Simulation summary

According to PW91, P replacing C in Ti3AlC2 (P63/mmc) (25% P substitution) has a mean density of states in a window of roughly ±0.4 eV centred on EF of 0.488 states/eV per atom.
According to DFT-PBE, the GaAl4P5(100) surface (I-4) (13.1 Å thick) has an E_vac − E_VBM of 5.56 eV.
At the DFT-PBE level, TiVSi4 (F222) shows a mean density of states in a window of roughly ±0.4 eV centred on EF of 0.358 states/eV per atom.
At the HSEsol level, Tl4C2TeSe (R3m) shows a computed energy gap of 0.00 eV.
At the DFT-PBE level, the B2 PdCu(110) surface (10.7 Å thick) (remark: doubtful) shows a mean density of states in a window of roughly ±0.2 eV centred on EF of 0.739 states/eV per atom.
At the HSE06@PBE level, the SiGe(11-20) surface (R3m) (13.9 Å film with H-terminated surfaces) shows a computed energy gap of 1.39 eV. In experiments on Si0.5Ge0.5 (alloy, amorphous), the optical gap is 1.45 eV (film, hydrogenated a-Si,Ge:H, about 50 at.% Ge, glow discharge, Tauc plot).
According to revPBE+D3(BJ), Al (Fm-3m) has a mean atomic volume of 15.5 Å3/atom. As measured, it has a volume of 16.60 Å³/atom (diffraction).
At the HSE06@PBE level, WMoSe2Te2 (P3m1) shows a computed max. energy gap near EF of 1.136 eV and a computed E_gap (HOMO-LUMO) of 1.136 eV.